VSeF2 in P1
functional: r2SCAN+U+rVV10
V/N: 16.4 Å³ per atom

ZrSiSe4 in P21/c
functional: r2SCAN+rVV10
V/N: 26.4 Å³ per atom

CaMnO4Se in P-1
functional: r2SCAN+U
V/N: 14.1 Å³ per atom

AlCu3MnB in Aem2
functional: r2SCAN meta-GGA
V/N: 12.4 Å³ per atom

NbBiO3 in P21/c
functional: r2SCAN+rVV10
V/N: 15.1 Å³ per atom

Ni16OS15 in P-6m2
functional: r2SCAN meta-GGA
V/N: 13.7 Å³ per atom

Mn2CuTlCs2Te4 in P42/nnm
functional: r2SCAN+rVV10
V/N: 33.8 Å³ per atom

Ni9Li24Ge2O25 in P-31m
functional: r2SCAN+U
V/N: 9.5 Å³ per atom

RuSF2 in P21
functional: r2SCAN+rVV10
V/N: 14.1 Å³ per atom

Mn3Se2S in Pmmn
functional: r2SCAN+rVV10
V/N: 18.5 Å³ per atom

CuAg2SbO4 in P2/c, spin-paired calculation
functional: r2SCAN+rVV10
V/N: 13.5 Å³ per atom

Fe5Nb2Zr in R-3m
functional: r2SCAN meta-GGA
V/N: 14.5 Å³ per atom

V3O4 in I4132
functional: r2SCAN meta-GGA
V/N: 10.3 Å³ per atom

LiMnCoSb in F-43m
functional: r2SCAN meta-GGA
V/N: 13.7 Å³ per atom

TaSiN2H in P3m1
functional: r2SCAN+rVV10
V/N: 10.7 Å³ per atom

InSbTe in R-3m
functional: r2SCAN+rVV10
V/N: 35.1 Å³ per atom

Al4GaCuO8 in F-43m
functional: r2SCAN meta-GGA
V/N: 9.4 Å³ per atom

brannerite-type magnesium metavanadate
functional: r2SCAN meta-GGA
V/N: 11.2 Å³ per atom
measured: volume 11.28 Å³/atom (diffraction)

WTiTh2N6 in Fm-3m
functional: r2SCAN meta-GGA
V/N: 12.4 Å³ per atom

FeMn3Ge3 in Cmcm
functional: r2SCAN meta-GGA
V/N: 14.6 Å³ per atom

MoBa2N2 in P-1
functional: r2SCAN meta-GGA
V/N: 24.5 Å³ per atom

MgAg2La2Se5 in C2/m
functional: r2SCAN+rVV10
V/N: 24.3 Å³ per atom

Tm2BeSi3 in Fmmm
functional: r2SCAN meta-GGA
V/N: 17.1 Å³ per atom

Mn2Lu2O5 in Pnnm
functional: r2SCAN+U
V/N: 13.1 Å³ per atom